Computed values

r2SCAN run on SnGe5Se5Te [#156] finished: atomic volume = 25 A^3/atom
PET-OMat-S (machine-learned potential) run on NbFePtPd [#119] finished: atomic volume = 15 A^3/atom
PBEsol run on TaPd5 [#12] finished: atomic volume = 15 A^3/atom
LAK run on HgBe3S2Se2 [Pmm2], -0.8% biaxial strain in the (001) plane finished: atomic volume = 19 A^3/atom
MACE-MPA-0 (machine-learned potential) run on AgAlSe2 [#84] finished: atomic volume = 32 A^3/atom [experimental value: AgAlSe2 (I-42d): volume = 23.83 Å³/atom (diffraction)]
r2SCAN run on SrSe3 [#113] finished: atomic volume = 26 A^3/atom
PET-MAD-S 1.6 (machine-learned potential) run on Al4NPAs2 [P-42m] finished: atomic volume = 18 A^3/atom
HSE06 run on CoPt3Al4 [#146] finished: atomic volume = 14 A^3/atom
LDA run on Hf2TiS6 [P-3m1], +2% biaxial strain in the (0001) plane finished: atomic volume = 20 A^3/atom
PBEsol run on Pb4Mg3Se2Te5 [R3m] finished: atomic volume = 37 A^3/atom
r2SCAN run on Cd3ZnSe3Te [Pm] finished: atomic volume = 29 A^3/atom
PET-OMat-S (machine-learned potential) run on K3Ag3Sb2 [#166] finished: atomic volume = 32 A^3/atom
HSE06 run on Y2Au2In [#65] finished: atomic volume = 24 A^3/atom
PBEsol run on TiCr2 [#227], uniaxial strain ∥ [111]: +1% finished: atomic volume = 13 A^3/atom [experimental value: unstrained TiCr2 (P63/mmc): volume = 14.05 Å³/atom (diffraction)]
TM run on 4H-Ag [#194], uniaxial strain ∥ [11-20]: -1.2% finished: atomic volume = 17 A^3/atom [experimental value: unstrained Ag (P63/mmc): volume = 18.04 Å³/atom (diffraction)]
PBEsol run on ScPdNi4 [#216], uniaxial strain ∥ [110]: -1.5% finished: atomic volume = 12 A^3/atom
r2SCAN run on In2AlN3 [P-3m1], +1.6% biaxial strain in the (0001) plane finished: atomic volume = 11 A^3/atom
PBEsol run on Al5N2P3 [#44] finished: atomic volume = 16 A^3/atom
LDA run on 2H-NbSe2, (0001) biaxial strain, ε = +3% finished: atomic volume = 22 A^3/atom [experimental value: unstrained NbSe2 (P63/mmc): volume = 21.44 Å³/atom (diffraction)]
r2SCAN run on MgPb4Te2S2Se [#12] finished: atomic volume = 29 A^3/atom
PET-MAD-S 1.6 (machine-learned potential) run on rock-salt CdSe, (110) biaxial strain, ε = +1.2% finished: atomic volume = 23 A^3/atom [experimental value: unstrained CdSe (P63mc): volume = 28.05 Å³/atom (diffraction)]
SevenNet-l3i5 (machine-learned potential) run on Ni2AgCuIn2 [#156], (11-20) biaxial strain, ε = -2% finished: atomic volume = 15 A^3/atom
PET-OMAD-S (machine-learned potential) run on ZnSiBi2 [I-42d] finished: atomic volume = 30 A^3/atom
MACE-MPA-0 (machine-learned potential) run on Zr8SiGe3 [#89] finished: atomic volume = 20 A^3/atom
SCAN+rVV10 run on BeTe [#164] finished: atomic volume = 24 A^3/atom
r2SCAN run on Ti3Pb [#63] finished: atomic volume = 18 A^3/atom
r2SCAN run on Cd2SiO4 [#12] finished: atomic volume = 11 A^3/atom
r2SCAN run on KAgPCl6 [C2] finished: atomic volume = 28 A^3/atom
PBEsol run on Li3AgIn2Cl6 [C2] finished: atomic volume = 22 A^3/atom
PET-OMat-S (machine-learned potential) run on HfNb2Ru3 [#123] finished: atomic volume = 16 A^3/atom
WC run on Hf2N2S [#71] finished: atomic volume = 16 A^3/atom
HSE06 run on famatinite-type Cu3SbSe4 finished: atomic volume = 23 A^3/atom [experimental value: volume = 22.59 Å³/atom (diffraction)]